Simulation summary

* ordered Mg0.5Zn0.5O [P-4m2, tetragonal], neutral Mg-site vacancy, 32-atom host supercell: DFT (PBEsol) calculated largest eigenvalue gap in the neighborhood of the Fermi level 1.542 eV, calculated energy gap between occupied and unoccupied states 0.000 eV; vs expt.: Mg0.5Zn0.5O (alloy): band gap = 4.5 eV (film, metastable solid solution)
* ordered Hg0.4Zn0.6Se [Cm, monoclinic], Te incorporated on the Se sublattice (site 2 of 5), 1 out of 15: hybrid DFT (HSE06) calculated largest eigenvalue gap in the neighborhood of the Fermi level 1.113 eV, calculated energy gap between occupied and unoccupied states 1.113 eV
* Ga2AlN3 [Pm]: DFT (r2SCAN) calculated largest eigenvalue gap in the neighborhood of the Fermi level 2.877 eV, calculated energy gap between occupied and unoccupied states 2.877 eV; vs expt.: Ga2AlN3 (alloy, P63mc): band gap = 4.09 eV (film, photoluminescence peak)
* SrCuO6I [P312, trigonal], neutral interstitial H, 27-atom host supercell: r2SCAN0 calculated largest eigenvalue gap in the neighborhood of the Fermi level 3.040 eV, calculated energy gap between occupied and unoccupied states 3.040 eV, net μ_spin per cell 1 μB, highest spin moment of any atom 0.781 μB
* CdZn3Se2Te2 [Amm2], neutral Se-on-Te antisite (next to 2 Cd and 2 Zn), 32-atom cell: r2SCAN0 calculated largest eigenvalue gap in the neighborhood of the Fermi level 2.565 eV, calculated energy gap between occupied and unoccupied states 2.565 eV
* WMoSSe3, neutral Se-site vacancy (site 1 of 3) in a sheet, 36-atom host supercell: optB88-vdW calculated largest eigenvalue gap in the neighborhood of the Fermi level 1.041 eV, calculated energy gap between occupied and unoccupied states 1.041 eV
* GeSb4STe6 [P-3m1, trigonal]: r2SCANh (remark: doubtful) calculated largest eigenvalue gap in the neighborhood of the Fermi level 0.474 eV, calculated energy gap between occupied and unoccupied states 0.474 eV
* Cd5Zn3S7Se [P3m1, trigonal], neutral Se antisite on the S site (site 7 of 7), 48-atom host supercell: hybrid DFT (HSE06) calculated largest eigenvalue gap in the neighborhood of the Fermi level 1.727 eV, calculated energy gap between occupied and unoccupied states 1.727 eV
* rutile stannic oxide [P42/mnm, tetragonal]: DD-r2SCANH calculated largest eigenvalue gap in the neighborhood of the Fermi level 4.082 eV, calculated energy gap between occupied and unoccupied states 4.082 eV; vs expt.: band gap = 3.6 eV (tetragonal)
* Rb2K2CdP2 [R-3m, rhombohedral], Ba incorporated on the Rb sublattice, 1 out of 8: hybrid DFT (HSE06) (remark: doubtful: the cells may be in different spin or electronic states, so their differences needn't come from the stated change) calculated largest eigenvalue gap in the neighborhood of the Fermi level 1.007 eV
* SrBi2S4 [R-3m, rhombohedral], Sn incorporated on the Bi sublattice, 1 out of 8: DD-RSH-CAM (remark: doubtful: the moment doesn't fit the electron count, so bands are partly filled on this k-mesh) calculated largest eigenvalue gap in the neighborhood of the Fermi level 0.698 eV, calculated energy gap between occupied and unoccupied states 0.000 eV, net μ_spin per cell 0.500 μB, highest spin moment of any atom 0.157 μB
* wurtzite aluminum nitride [P63mc, hexagonal], Pd incorporated on the Al sublattice, 1 out of 36: DFT (r2SCAN) calculated largest eigenvalue gap in the neighborhood of the Fermi level 2.539 eV, calculated energy gap between occupied and unoccupied states 0.899 eV; vs expt.: undoped AlN (wurtzite, P63mc): band gap = 6.2 eV (300 K, direct)
* Ba3SrNb2O9 [P-3m1], Na substituting for Ba (12-fold site), 1 in 9: hybrid DFT (HSE06) calculated largest eigenvalue gap in the neighborhood of the Fermi level 3.971 eV, calculated energy gap between occupied and unoccupied states 0.047 eV, net μ_spin per cell 1 μB, highest spin moment of any atom 0.174 μB
* barium tetrafluorobromate [I-4, tetragonal]: hybrid DFT (HSE06) calculated largest eigenvalue gap in the neighborhood of the Fermi level 5.225 eV, calculated energy gap between occupied and unoccupied states 5.225 eV
* chalcopyrite magnesium germanium phosphide: hybrid DFT (HSE06) calculated largest eigenvalue gap in the neighborhood of the Fermi level 2.097 eV, calculated energy gap between occupied and unoccupied states 2.097 eV; vs expt.: MgGeP2 (sphalerite, F-43m): band gap = 2.0 eV
* actinium oxychloride [P4/nmm, tetragonal], neutral Cl-site vacancy, 24-atom host supercell: hybrid DFT (HSE06) calculated largest eigenvalue gap in the neighborhood of the Fermi level 3.830 eV, calculated energy gap between occupied and unoccupied states 1.006 eV, net μ_spin per cell 1 μB, highest spin moment of any atom 0.026 μB
* HNiOCl [Cm, monoclinic]: LDA+U calculated largest eigenvalue gap in the neighborhood of the Fermi level 2.797 eV, calculated energy gap between occupied and unoccupied states 2.797 eV
* CaMg3O4 [Pmmm, orthorhombic]: hybrid DFT (HSE06) calculated largest eigenvalue gap in the neighborhood of the Fermi level 5.752 eV, calculated energy gap between occupied and unoccupied states 5.752 eV
* arsenic tritelluride [P-1, triclinic], P incorporated on the As sublattice, 1 out of 14: HSE06+D3(BJ) calculated largest eigenvalue gap in the neighborhood of the Fermi level 0.628 eV, calculated energy gap between occupied and unoccupied states 0.628 eV; vs expt.: undoped As2Te3 (C2/m): band gap = 1.0 eV (298 K)
* NaBaIrH6 [F-43m, cubic]: DFT (PBEsol) calculated largest eigenvalue gap in the neighborhood of the Fermi level 3.148 eV, calculated energy gap between occupied and unoccupied states 3.148 eV
* MgZn4S3Te2 [Cm], neutral Te vacancy (next to 3 Mg and 1 Zn), 30-atom cell: PBE0 calculated largest eigenvalue gap in the neighborhood of the Fermi level 1.560 eV, calculated energy gap between occupied and unoccupied states 1.560 eV
* Al3P2Sb [P-4m2, tetragonal], Si incorporated on the P sublattice (site 1 of 2), 1 out of 16: hybrid DFT (HSE06) calculated largest eigenvalue gap in the neighborhood of the Fermi level 0.962 eV, calculated energy gap between occupied and unoccupied states 0.000 eV
* alpha-calcium fluoride: hybrid DFT (HSE06) calculated largest eigenvalue gap in the neighborhood of the Fermi level 9.444 eV, calculated energy gap between occupied and unoccupied states 9.444 eV; vs expt.: band gap = 12.0 eV (298 K)
* β-silicon carbide: hybrid DFT (HSE06) calculated largest eigenvalue gap in the neighborhood of the Fermi level 2.227 eV, calculated energy gap between occupied and unoccupied states 2.227 eV; vs expt.: band gap = 2.2 eV (β (cubic, diamond-type))